Simulation summary

- Hf2ZnN [P63/mmc]: r2SCAN+SOC atomic volume 15.5 Å3/atom
- Hf6N2O [No. 162]: MS-B86bl atomic volume 15.2 Å3/atom
- cubic MgSiO3 perovskite: AFQMC atomic volume 8.6 Å3/atom; vs experimental value: MgSiO3 (Pbca): volume = 10.41 Å³/atom (diffraction)
- TaSi [No. 62], +1% uniaxial strain along [001]: OFR2 atomic volume 15.1 Å3/atom
- In2Bi2Se5 [No. 164], -1.5% biaxial strain in the (0001) plane: rVV10 atomic volume 28.1 Å3/atom
- PtTe [R3m]: r2SCAN atomic volume 22.6 Å3/atom; vs experimental value: PtTe (P63/mmc): volume = 19.93 Å³/atom (diffraction)
- Cu2AgZn [No. 99]: vdW-DF2 atomic volume 15.7 Å3/atom
- ordered LaTe0.5S0.5 [No. 194]: PET-MAD-S 1.6 (machine-learned potential) atomic volume 29.7 Å3/atom
- CsHgBiBr3Cl3 [No. 1]: MACE-MPA-0 (machine-learned potential) atomic volume 42.4 Å3/atom
- TaFe2In [No. 225]: LDA atomic volume 13.5 Å3/atom
- zinc blende TiN: r2SCAN atomic volume 12.0 Å3/atom; vs experimental value: TiN (Fm-3m): volume = 9.49 Å³/atom (diffraction)
- Ag2ZrCl6 [No. 148]: vdW-DF3-opt1 atomic volume 23.5 Å3/atom
- Ti3Ni2Au3 [No. 189]: optPBE-vdW atomic volume 15.7 Å3/atom
- BaNi2Ge2 [No. 69]: BEEF-vdW atomic volume 20.9 Å3/atom
- ordered Mg0.25Zn0.75Te [No. 115]: PET-OMAD-S+D3(BJ) (machine-learned potential) atomic volume 28.2 Å3/atom
- Cu3PSe4 [No. 215], +0.5% biaxial strain in the (001) plane: PBEsol atomic volume 20.2 Å3/atom; vs experimental value: unstrained Cu3PSe4 (Pmn21): volume = 20.39 Å³/atom (diffraction)
- Cs6Ag3AuI2 [No. 107]: MACE-MPA-0+D3(BJ) (machine-learned potential) atomic volume 42.9 Å3/atom
- Mg3AlGaO6 [No. 160]: r2SCAN atomic volume 10.8 Å3/atom
- Rb2CaMgF6 [No. 225], at 4.5 GPa: SevenNet-0+D3(BJ) (machine-learned potential) atomic volume 14.6 Å3/atom
- ordered GaSe0.5S0.5 [No. 160], -1% uniaxial strain along [1-100]: rVV10 atomic volume 23.8 Å3/atom
- In2Ga2S3Se [No. 160], -1% biaxial strain in the (0001) plane: HSE06+D3(BJ) atomic volume 23.5 Å3/atom
- ZnZr3 [P-6m2]: PBEsol atomic volume 20.6 Å3/atom
- 4H-SiC [No. 186], +3% biaxial strain in the (10-10) plane: GFN1-xTB (tight binding) atomic volume 11.8 Å3/atom; vs experimental value: unstrained SiC (24-layer polytype, R3m): volume = 10.37 Å³/atom (diffraction)
- NbCd3 [No. 221]: PBEsol atomic volume 18.9 Å3/atom; vs experimental value: volume = 18.72 Å³/atom (diffraction)
- Cu2ZnIn2Se5 [No. 8]: LDA atomic volume 23.3 Å3/atom
- RuRhSn4 [I422]: r2SCAN+D3(BJ) atomic volume 19.3 Å3/atom
- SrCa2O3 [No. 71]: r2SCAN atomic volume 15.8 Å3/atom
- AgPN2 [No. 122], at 4 GPa: MS0 atomic volume 10.8 Å3/atom
- Zr4Hf3TiGe4 [No. 121]: r2SCAN atomic volume 19.5 Å3/atom
- MgHfZn [No. 129]: PBEsol atomic volume 18.8 Å3/atom
- MgCuAl [No. 189]: optB86b-vdW atomic volume 16.3 Å3/atom
- Cs2AgAuTiS4 [No. 21], at 0.5 GPa: WC atomic volume 26.2 Å3/atom